DFT results

Compound & Symmetry & System & Theory & Average volume per atom [Å³ per atom] & lab value \\
\hline
AuRuMoNb & #216 & pressure: 2 GPa & PBE & 16.4 & - \\
BaSnHf2O6 & P4/mmm & at 2 GPa & PBEsol & 14.0 & - \\
Ga6Co2Ho3 & #59 & - & PBE & 18.0 & - \\
MoNb & #65 & - & revPBE & 17.1 & - \\
SiSn & #186 & - & PBE & 27.9 & - \\
Cd3Hg3STe5 & #47 & pressure: 1.5 GPa & PBE & 26.8 & - \\
Hg2Cd3Se5 & #119 & -1.2% (110) biaxial strain & Stillinger-Weber (force field) & 27.5 & - \\
NiLaCaO4 & #63 & - & PBE+U & 12.7 & - \\
rock-salt LaAs & Fm-3m & - & rSCAN & 29.8 & volume 28.72 Å³/atom (diffraction) \\
Zn2SO & Cm & - & MACE-MPA-0 (machine-learned potential) & 15.8 & - \\
ReW3S4Se4 & #187 & - & PBE+D3(BJ) & 18.6 & - \\
Zn2MgO3 & #44 & +0.8% (001) biaxial strain & rigid-ion Morse (force field) & 11.8 & - \\